Computed values

At the DFT-LDA level, Al2GaZr (space group I4/mmm, #139) (under 15 GPa) shows a mean atomic volume of 15.1 Å3/atom.
At the DFT (r2SCAN) level, Sn2Pb2CdTe5 (space group Imm2, #44) shows a mean atomic volume of 32.5 Å3/atom.
According to r²SCAN+rVV10, AlCu2Ni2 (space group I4/mmm, #139) has a mean atomic volume of 11.2 Å3/atom.
According to r²SCAN+D3(BJ), Sn2TiS2Se4 (space group P-3m1) has a mean atomic volume of 23.9 Å3/atom.
According to hybrid DFT (HSE06), VNiSi (space group C2/m) has a mean atomic volume of 12.0 Å3/atom.
According to DFT (r2SCAN), SnInSrH (space group P3m1, #156) has a mean atomic volume of 24.8 Å3/atom.
At the DFT (r2SCAN) level, Al2PdRu (space group P4/mmm, #123) shows a mean atomic volume of 13.5 Å3/atom.
According to hybrid DFT (HSE06), K2TiF6 (potassium fluorotitanate) (space group Fm-3m, #225) has a mean atomic volume of 16.5 Å3/atom. When K2TiF6 (P-3m1) is measured, the volume is 14.63 Å³/atom (diffraction).
According to HISS, ZrRb2ClI3Br2 (space group Cm, #8) (uniaxial [001] strain of +1%) has a mean atomic volume of 40.1 Å3/atom.
According to PET-OMat-S (machine-learned potential), YSi (yttrium monosilicide) (space group P2_1/m, #11) has a mean atomic volume of 21.7 Å3/atom.
At the DFT-LDA level, ZrNbCN (space group R3m, #160) shows a mean atomic volume of 11.3 Å3/atom.
At the DFT (PBEsol) level, LaCo3Cu2 (space group P6/mmm) shows a mean atomic volume of 14.2 Å3/atom.
According to DFT (PBEsol), ordered BeAs0.5P3.5 (space group P1, #1) has a mean atomic volume of 17.1 Å3/atom.
According to DFT (r2SCAN), Al3Ga4N4As3 (space group R3m, #160) has a mean atomic volume of 15.6 Å3/atom.
At the hybrid DFT (HSE06) level, ZrNi2Si2 (space group I4/mmm) shows a mean atomic volume of 13.5 Å3/atom. As measured, it has a volume of 13.61 Å³/atom (diffraction).
At the PET-MAD-S 1.6 (machine-learned potential) level, SnPbSc2O6 (space group R-3, #148) shows a mean atomic volume of 14.1 Å3/atom.
At the DFT-LDA level, wurtzite CdS (space group P63mc) shows a mean atomic volume of 24.1 Å3/atom. In the lab, CdS (P63mc) shows a volume of 25.12 Å³/atom (diffraction).
At the DFT-LDA level, Li2HfCl6 (lithium hafnium chloride) (space group P-31m, #162) shows a mean atomic volume of 20.3 Å3/atom.
At the DFT (PBEsol) level, ordered Si0.5Ge0.1Sn0.4 (space group I-4m2, #119) (under 8 GPa) shows a mean atomic volume of 23.3 Å3/atom.
According to MACE-MPA-0 (machine-learned potential), ordered Zn0.5Cd0.5O (space group P4/mmm, #123) has a mean atomic volume of 12.1 Å3/atom.
According to DFT (PBEsol), ZnCu2Mn2Hf (space group Imm2, #44) has a mean atomic volume of 13.0 Å3/atom.
According to DFT (PBEsol), Mg3Ni2Rh (space group P4/mmm, #123) has a mean atomic volume of 14.0 Å3/atom.
According to PET-OMAD-S (machine-learned potential), Ta6CN2 (space group P312, #149) has a mean atomic volume of 13.2 Å3/atom.
According to DFT (PBEsol), Sr2OI2 (space group Ibam, #72) (biaxially strained by -1% in the (100) plane) has a mean atomic volume of 30.6 Å3/atom. In experiments on unstrained Sr2OI2 (Ibam), the volume is 31.09 Å³/atom (173 K, diffraction).